DFT results

| Crystal | Symmetry | Case | measured | Method | Remark | Result |
|---|---|---|---|---|---|---|
| LaCu2Ga3 | P6/mmm | under biaxial strain of -0.8% in the (10-10) plane | - | AM05 | - | density of states within about 0.2 eV of the Fermi energy 0.296 states/eV per atom; strain energy E_s 1.566 meV atom⁻¹; avg. in-plane stress (+ = tension) -1.769 GPa |
| Au4InSn3 | Pmm2 | - | - | r2SCAN+SOC | - | density of states within about 0.2 eV of the Fermi energy 0.302 states/eV per atom |
| Ni3Sn | P63/mmc | [1-100] axis strained uniaxially by -1.2% | - | MACE-MPA-0 (machine-learned potential) | - | minimum optical phonon frequency ω_min at the Γ point (imaginary modes negative) 94.24 1/cm |
| ZrAuCu | I4mm | - | - | GGA-PBEsol | - | c13 132.2 GPa; c33 245.6 GPa; c44 59.56 GPa; intraband plasma frequency ω_p (isotropic average) 2.211 eV; ab-plane unscreened plasma frequency 2.444 eV; ω_p ∥ c 1.650 eV |
| Pt2NiRu5 | I4/mmm | - | - | r2SCAN+rVV10 | - | calculated band gap 0.00 eV |
| In5GaAs3PSb2 | P1 | under biaxial strain of +1.2% in the (010) plane | - | PET-MAD-S 1.6 (machine-learned potential) | - | strain energy E_s 1.961 meV atom⁻¹; avg. in-plane stress (+ = tension) 0.874 GPa |
| ordered LuTa0.5Nb0.5Se4 | P2 | - | - | r2SCAN meta-GGA | doubtful: the cell and its end members may not have kept one structure | ΔE_mix vs. P2/c LuTaSe4 and P2/c LuNbSe4 0.172 meV atom⁻¹ |
| NaSrLaBr6 | P3 | - | - | MACE-MPA-0 (machine-learned potential) | - | formation enthalpy -2.12 eV atom⁻¹ |
| Zn2GeSeS3 | Cm | - | - | PET-MAD-S 1.6+D3(BJ) (machine-learned potential) | without LO-TO splitting | highest Γ-point phonon frequency 374 1/cm |
| Ni4MnCu3 | Fmm2 | - | - | GGA-PBEsol | - | bulk modulus B 191 GPa |
| Y2Co2RhGe | C2/m | - | - | PET-OMat-S (machine-learned potential) | - | formation enthalpy -0.55 eV atom⁻¹ |
| BaO | F-43m | - | - | r2SCAN-L | - | average volume per atom 25.9 Å³/atom |
| SrYAl3Ga | R3m | - | - | vdW-DF2 | - | density of states within about 0.4 eV of the Fermi energy 0.549 states/eV per atom; ΔE_mix vs. F-43m SrYAl4 and F-43m SrYGa4 1.516 meV atom⁻¹ |
| LaPd2Sb | R-3m | - | - | revTPSS | - | formation enthalpy -0.86 eV atom⁻¹ |
| mercury telluride | F-43m | - | thermal conductivity 2 W/(m K) (298 K, undoped) | GGA-PBEsol | doubtful: two programs disagree under PBEsol | average lattice thermal conductivity at 300 K 2.263 W/(m·K); isotopically pure lattice thermal conductivity κ_pure at 300 K, averaged over x, y and z 2.273 W/(m·K) |
| Pb3Zn2S3Te2 | R3m | at the lattice parameters of Pb3Cd2S3Te2 | - | HSE03+SOC | doubtful: the cells may differ in a second way, such as a distortion that only some of them made, so their differences needn't come from the stated change | calculated lowest direct bandgap 0.377 eV |
| Mn2Ge | P63/mmc | - | - | OFR2 | - | calculated band gap 0.00 eV |
| LiAgMgSiSe3Te | P1 | - | - | r2SCAN meta-GGA | - | minimum optical phonon frequency ω_min at the Γ point (imaginary modes negative) 45.91 1/cm |
| Ta2CoIr3 | R-3m | - | - | SevenNet-0 (machine-learned potential) | - | average volume per atom 15.0 Å³/atom |
| ordered MgS0.5Te0.5 | R3m | biaxially strained by +4.5% in the (0001) plane, cell otherwise fixed | - | TASK | - | calculated lowest direct bandgap 3.735 eV |
| ordered Mg0.5Hg0.5SnP2 | I-4 | [001] axis strained uniaxially by +1.6% | - | MACE-MPA-0 (machine-learned potential) | - | average volume per atom 25.6 Å³/atom |
| NaBrF2 | P63/mmc | - | - | GGA-PBEsol | - | formation enthalpy -1.74 eV atom⁻¹ |
| AgFeSb | P4/nmm | - | - | PBEsol+DMFT | - | largest local d moment surviving at long times in the paramagnet 2.191 μ_B; max. instantaneous d moment 2.529 μ_B |
| Ba2MnTeO6 | Fm-3m | - | volume 13.82 Å³/atom (2 K, diffraction) | r2SCAN meta-GGA | not the ground state | average volume per atom 13.9 Å³/atom |